ZrCuSi₂ (P4/nmm) was studied in DFT (r2SCAN), where its V/N equals 15.5 A^3/atom.
C15 NbCo2 (Fd-3m) (+1% uniaxial strain along [111]) was studied in DFT (r2SCAN), where its V/N equals 12.4 A^3/atom. In experiments on unstrained NbCo2 (Fd-3m), the volume is 12.95 Å³/atom (diffraction).
Within r2SCAN+rVV10, NaFe₂IO₆ (R3) is found to have a V/N of 11.8 A^3/atom.
Within AM05, ScNiAs (F-43m) ((001) in-plane biaxial strain of -1%) is found to have a V/N of 15.8 A^3/atom.
TaWCN (P-6m2) was studied in WC, where its V/N equals 10.6 A^3/atom.
Within DFT (r2SCAN), wurtzite GaN (P63mc) is found to have a V/N of 11.4 A^3/atom. In experiments on it, the volume is 11.52 Å³/atom (diffraction).
wolframite-type InVO₄ (P2/c) (under 3 GPa pressure) was studied in optPBE-vdW, where its V/N equals 11.2 A^3/atom. Measurements on InVO4 (Cmcm) at ambient pressure find a volume of 13.53 Å³/atom (diffraction).
Within r2SCAN+rVV10+SOC, Ta₂NbRu₆Pt₃ (C2/m) (under 8 GPa pressure) is found to have a V/N of 14.3 A^3/atom.
Pb₃ZnSTe₂Se (Pm) (+1.2% strain applied along the [001] axis) was studied in DFT (PBEsol), where its V/N equals 29.7 A^3/atom.
InP was studied in OFR2, where its V/N equals 25.5 A^3/atom. In the lab, it shows a volume of 25.41 Å³/atom (diffraction).
KLiCu2Br4 (I222) was studied in DFT (PBEsol), where its V/N equals 26.8 A^3/atom.
Within PET-OMat-S (machine-learned potential), Zr₂NbNi₂ (Immm) is found to have a V/N of 17.5 A^3/atom.
Within DFT (r2SCAN), Sn4SSe2Te (P2/m) is found to have a V/N of 27.8 A^3/atom.
MgSiO3 (Pm-3m) was studied in hybrid DFT (HSE06), where its V/N equals 8.5 A^3/atom. In the lab, MgSiO3 (Pbca) shows a volume of 10.39 Å³/atom (diffraction).
Within DFT (r2SCAN), Ti₄Ta₄SiGe₃ (Amm2) ((100) in-plane biaxial strain of -1.2%) is found to have a V/N of 16.6 A^3/atom.
Within rSCAN, YTiPt (P4/nmm) is found to have a V/N of 21.5 A^3/atom.
Ca₂ZnNi₂ (Immm) ((100) in-plane biaxial strain of -0.8%) was studied in HSEsol, where its V/N equals 18.5 A^3/atom.
Within hybrid DFT (HSE06), D022 TaPt₃ (I4/mmm) is found to have a V/N of 15.5 A^3/atom. Experimentally, TaPt3 (Pmmn) has a volume of 15.39 Å³/atom (diffraction).
Within DFT (r2SCAN), In₃PAsN (Imm2) is found to have a V/N of 22.7 A^3/atom.
Within hybrid DFT (HSE06), SrH₄O₂Cl₂ (C2/m) (remark: doubtful: it relaxed to a cell whose proportions differ from the given one's by over 8%) is found to have a V/N of 18.8 A^3/atom. Experiment gives SrH4O2Cl2 (C2/c) a volume of 13.23 Å³/atom (2 K, diffraction).
Within DFT (PBEsol), Cu₂As (Immm) is found to have a V/N of 14.2 A^3/atom. As measured, Cu2As (P4/nmm) has a volume of 14.21 Å³/atom (diffraction).
Within DFT (r2SCAN), Pt₂Pd₃ (I4/mmm) ((110) in-plane biaxial strain of +1%) is found to have a V/N of 15.1 A^3/atom.
Ta₃Mn₂ (R-3m) was studied in hybrid DFT (HSE06), where its V/N equals 15.1 A^3/atom.
Within PET-OMat-S+D3(BJ) (machine-learned potential), RbAu (P-6m2) is found to have a V/N of 40.7 A^3/atom. As measured, RbAu (Pm-3m) has a volume of 34.41 Å³/atom (293 K, diffraction).